Simulation summary

Q: What does PBEsol give for an isolated sheet of zirconium disulfide (+2% in-plane biaxial strain)?
A: The mean distance to the nearest neighbour is 2.565 Å, the height between the outermost atoms is 2.829 Å, the shortest distance from S to its first shell of neighbours is 2.565 Å and the longest distance from S to its first shell of neighbours is 2.565 Å.

Q: What does PBEsol give for Cd₂MnZnTe₄ (space group Cm, no. 8) ([100] axis strained uniaxially by +1%)?
A: The longest distance from Mn to its first shell of neighbours is 2.720 Å and the mean transverse strain is -0.301 %.

Q: What does PBEsol give for W₄MoN₅ (space group P6̄m2, no. 187) ([0001] axis strained uniaxially by +1%)?
A: The volume is 10 Å³ per atom.

Task: estimate the revPBE result for Ga7AlP8 (space group P3m1) (-3% biaxial strain in the (0001) plane).
Answer: calculated smallest direct gap 1.590 eV

Task: estimate the PET-OMat-S (machine-learned potential) result for manganese bismuth (space group P6₃/mmc, no. 194).
Answer: lowest optical phonon at the zone centre (negative if imaginary) 83.73 cm⁻¹

Task: estimate the r2SCAN result for K2TaSbO6 (space group Fm-3m) (remark: without LO-TO splitting).
Answer: top optical phonon 887 cm⁻¹

Q: What does PBEsol give for 4H-silicon carbide ([112̄0] axis strained uniaxially by +2%) (remark: without LO-TO splitting)?
A: The top optical phonon is 901 cm⁻¹.
Experimentally, unstrained SiC (3C (zinc blende), F-43m) has a highest zone-centre phonon of 797.5 cm⁻¹ (292 K, FTIR reflectance).

Task: estimate the PBE result for MgZnO2 (space group P3m1) (+3% biaxial strain in the (0001) plane) (remark: without LO-TO splitting).
Answer: top optical phonon 492 cm⁻¹

Task: estimate the PBEsol result for TaMoN₂ (space group P3̄m1, no. 164) (+0.8% (101̄0) biaxial strain).
Answer: density of states within about 0.2 eV of the Fermi level 0.395 states/eV per atom, mean Fermi velocity 6.133 10⁵ m/s, energy relative to the unstrained cell 2.760 meV/atom and mean in-plane stress, positive in tension 5.889 GPa

Task: estimate the HSE06@PBE result for cesium tin fluoride (space group Pm3̄m, no. 221).
Answer: calculated smallest direct gap 2.198 eV

Q: What does PBE give for Ti4W3IrSi8 (space group Pm) (at 12 GPa)?
A: The density of states within about 0.4 eV of the Fermi level is 0.585 states/eV per atom.

Q: What does vdW-DF give for Cs4RhCuC4 (space group P-3m1) (+1.5% biaxial strain in the (11-20) plane)?
A: The volume is 31 Å³ per atom.